First-principles data

| Crystal | Symmetry | Case | Method | Remark | Result |
|---|---|---|---|---|---|
| (111̄) HgCdO₂ surface | C2/m, no. 12 | - | DFT (r2SCAN) | - | ionization potential 5.32 eV |
| double perovskite Ba₂HoSbO₆ | - | - | r²SCAN+rVV10 | - | bulk modulus 153 GPa |
| orthorhombic lanthanum borate | - | - | hybrid DFT (HSE06) | - | computed band gap 6.67 eV |
| Co₂ZnSi | P4/mmm, no. 123 | - | DFT (PBEsol) | - | formation energy -0.44 eV/atom |
| BaMoO3 | P4/mmm | - | r²SCAN+U | - | volume 13.6 Å³/atom |
| PbNiF₆ | R3̄, no. 148 | - | hybrid DFT (HSE06) | - | computed least direct gap 3.38 eV; density 5.43 g/cm³; energy above competing phases -40 meV/atom |
| GeAs₂ (germanium diarsenide) | Pbam, no. 55 | - | the study of doping limits (r²SCAN+rVV10, against HSE06's band edges) | - | n-type doping limit below the conduction-band bottom -0.07 eV; p-type doping limit above the valence-band top -0.18 eV |
| BaSr7Ti12O32 | Cm | - | hybrid DFT (HSE06) | - | formation energy -3.23 eV/atom |
| Hf₂MoC₃ | P3̄m1, no. 164 | sulfur at an interstitial site | DFT (r2SCAN) | - | change of the cell's net moment with one S atom added 0.00 μB |
| V₆O₁₃ (hexavanadium tridecaoxide) | C2/m, no. 12 | - | HSE06 (on a learned potential's structures, which DFT didn't relax again where its forces were small, with any size correction from that potential's own relaxations, and in HSE06's lattice) | here with no correction for the supercell's size | migration barrier for O by vacancies along the easiest path, by HSE06 0.86 eV |
| GdCrO3 | Pnma | - | r²SCAN+U | the magnetic order is undecided | largest atomic moment 6.85 μB; magnetisation 0.00 T; lead of parallel spins over the best other order -25 meV per magnetic atom |
| perovskite GdTiO₃ | - | - | DFT (r2SCAN) | - | shear modulus 81 GPa; Young's modulus 213 GPa |
| (101̄0) ScMn₆Ge₆ surface | P6/mmm, no. 191 | - | RPBE | - | surface energy 1.35 J/m2 |
| TiMoN₂ | P6₃/mmc, no. 194 | spin-paired calculation | DFT (r2SCAN) | - | volume 9.7 Å³/atom |
| (101) Ga₅As₃Te₃ surface | Cm, no. 8 | - | r²SCAN+rVV10 | - | surface energy 0.65 J/m2 |
| La₃Bi₂Te | Immm, no. 71 | - | DFT (r2SCAN) | - | density 7.39 g/cm³; energy above competing phases -1 meV/atom; cohesive energy 4.62 eV/atom; states at Fermi level 0.37 per eV per atom |
| cubic SrF2 | Fm-3m | - | an estimate of Ce³⁺'s light (PBEsol ΔSCF and a learned potential's force constants, scaled to measurement) | - | estimated energy of Ce³⁺'s 5d-4f emission 4.03 eV |
| Ca₅Sn₂As₆ | Pbam, no. 55 | start: r²SCAN | GW (G0W0 from r²SCAN) | - | computed band gap 1.01 eV |
| BiMgSe₂I | C2/m, no. 12 | - | hybrid DFT (HSE06) | - | computed band gap 2.32 eV |
| OsPt₁₅Si₈ | F4̄3m, no. 216 | - | DFT (r2SCAN) | - | formation energy -0.74 eV/atom |
| (110) Ta₂Nb₂Ru surface | I4/mmm, no. 139 | - | DFT (r2SCAN) | - | adsorption energy of whole H2O in r2SCAN -0.86 eV |
| CaLu₂O₄ | Pnma, no. 62 | - | an optimally tuned hybrid (PBE-based) | - | tuned share of exact exchange at short range 28.3 %; spread of the Wannier function that it's tuned on 1.16 Å² |
| BaZn₂O₃ | Immm, no. 71 | neutral oxygen-site vacancy | DFT (r2SCAN) | - | change of the net moment by a vacancy 0.00 μB |
| KAg₂BiS₃ | P1̄, no. 2 | neutral bismuth-site vacancy, under bismuth-rich conditions | r²SCAN+rVV10 | - | formation energy 2.56 eV |
| (011) PrPt₂Si surface | Pnma, no. 62 | - | DFT (r2SCAN) | - | work function 2.62 eV |
| Pt3Ge | I4/mcm | (101) surface | the study of adsorption in BEEF-vdW (on RPBE's structures) | - | spread of the adsorption energy of O over BEEF-vdW's ensemble 0.18 eV; spread of the adsorption energy of CO over BEEF-vdW's ensemble 0.18 eV; spread of the adsorption energy of O less that of CO over BEEF-vdW's ensemble 0.27 eV |
| Sc₂Co₃Ge₅ | Cmc2₁, no. 36 | Au in dilute solid solution | DFT (r2SCAN) | - | heat of solution of Au -0.26 eV; heat of solution of Au at saturation 0.20 eV; change of volume by one atom of Au 9.8 Å³ |
| (001) YTi₄N₅ surface | Immm, no. 71 | - | DFT (r2SCAN) | - | surface energy 1.38 J/m2 |
| In₅As₃S₃ | Pmm2, no. 25 | - | DFT (r2SCAN) | - | electronic permittivity by r2SCAN 8.14 |
| pyrochlore Cd₂Ir₂O₇ | - | - | DFT (PBEsol) | - | density 9.31 g/cm³; energy above competing phases -78 meV/atom; states at Fermi level 0.79 per eV per atom |
| Sc₄SiS₃ | I4/mmm, no. 139 | - | DFT (r2SCAN) | - | formation energy -1.82 eV/atom |
| Ti₂CrRh | P4/mmm, no. 123 | - | DFT (r2SCAN) | - | computed band gap 0.00 eV |